r2SCAN+rVV10 predicts that monoclinic TlAuS3 (#15) has a cell volume per atom of 25 Å3/atom.

r²SCAN predicts that tetragonal AlPO4 (#114) has a cell volume per atom of 20 Å3/atom. In experiments on AlPO4 (P3121), the volume is 12.86 Å³/atom (diffraction).